Simulation summary

In the lab, AlGaO3 (alloy, R-3c) shows a band gap of 6.45 eV (film, XPS energy-loss onset). At the DFT (PBEsol) level, a neutral O interstitial (O_i) in rhombohedral AlGaO3 [R-3] (periodic cell with 40 atoms) shows a calculated largest spacing between adjacent energy levels near the Fermi level of 3.514 eV and a calculated energy separation between the highest filled and lowest empty states of 3.514 eV.
At the DFT-LDA level, a neutral Ga-on-Al antisite (site 5 of 5) in Ga3Al5As8 [P3m1] (48-atom cell) shows a calculated largest spacing between adjacent energy levels near the Fermi level of 0.636 eV and a calculated energy separation between the highest filled and lowest empty states of 0.636 eV.
At the vdW-DF level, a neutral O interstitial in GeSb2Se4 [R3m] (28-atom cell) shows a calculated largest spacing between adjacent energy levels near the Fermi level of 0.318 eV and a calculated energy separation between the highest filled and lowest empty states of 0.318 eV.
At the HSE06@PBE level, monoclinic HgCd5S3Te3 [Pm] shows a calculated largest spacing between adjacent energy levels near the Fermi level of 0.795 eV and a calculated energy separation between the highest filled and lowest empty states of 0.795 eV.
At the r2SCAN+D3(BJ) level, AlPS4 [P-42c] shows a calculated largest spacing between adjacent energy levels near the Fermi level of 2.772 eV and a calculated energy separation between the highest filled and lowest empty states of 2.772 eV.
At the r2SCAN+D3(BJ)-ATM level, C substituting for N (next to 2 In and 4 Sc) in ScInN2 [C2/m] (1 in 16) shows a calculated largest spacing between adjacent energy levels near the Fermi level of 1.392 eV and a calculated energy separation between the highest filled and lowest empty states of 0.000 eV.
At the DFT-LDA level, Cl substituting for Br in a sheet of MoAsBr (1 in 12) shows a calculated largest spacing between adjacent energy levels near the Fermi level of 0.748 eV and a calculated energy separation between the highest filled and lowest empty states of 0.748 eV.
At the hybrid DFT (HSE06) level, tetragonal ZnAg2O4 [I4_1/amd] shows a calculated largest spacing between adjacent energy levels near the Fermi level of 1.872 eV and a calculated energy separation between the highest filled and lowest empty states of 1.872 eV.
At the hybrid DFT (HSE06) level, a freestanding sheet of Sb4S3Te3 shows a calculated largest spacing between adjacent energy levels near the Fermi level of 1.245 eV and a calculated energy separation between the highest filled and lowest empty states of 1.245 eV.
At the DFT (PBE) level, Te2Se [P1] shows a calculated largest spacing between adjacent energy levels near the Fermi level of 0.502 eV and a calculated energy separation between the highest filled and lowest empty states of 0.502 eV.
In experiments on WNbCsO6 (alloy, Fd-3m), the band gap is 3.5 eV (diffuse reflectance). According to DFT (r2SCAN), orthorhombic WNbCsO6 [Imma] has a calculated largest spacing between adjacent energy levels near the Fermi level of 3.134 eV and a calculated energy separation between the highest filled and lowest empty states of 3.134 eV.
At the TPSS level, Ba substituting for K in K3B2Nb3O12 [P31m] (1 in 6) shows a calculated largest spacing between adjacent energy levels near the Fermi level of 2.392 eV and a calculated energy separation between the highest filled and lowest empty states of 0.000 eV.